DFT results

Within DFT-r2SCAN, Hg4ZnS5 (I-4m2) (on the lattice of Cd4ZnS5) (remark: without LO-TO splitting) is found to have a highest zone-center phonon frequency of 290 cm⁻¹.
4H-tin disulfide (P6<sub>3</sub>mc, #186) (+5.4% shear strain between [0001] and [1-100]) was studied in DFT (LDA) (remark: without LO-TO splitting), where its highest zone-center phonon frequency equals 354 cm⁻¹. Experimentally, unstrained SnS2 (P-3m1) has a highest zone-centre phonon of 339 cm⁻¹ (single crystal, room-temperature far-infrared reflectivity).
Within DFT-PBEsol, NbRu<sub>3</sub>Co<sub>2</sub> (P-6m2, #187) (remark: without LO-TO splitting) is found to have a highest zone-center phonon frequency of 292 cm⁻¹.
Zr<sub>2</sub>CuZn (P4/mmm, #123) (on the lattice of Zr2AuZn) was studied in DFT-PBEsol (remark: without LO-TO splitting), where its highest zone-center phonon frequency equals 156 cm⁻¹.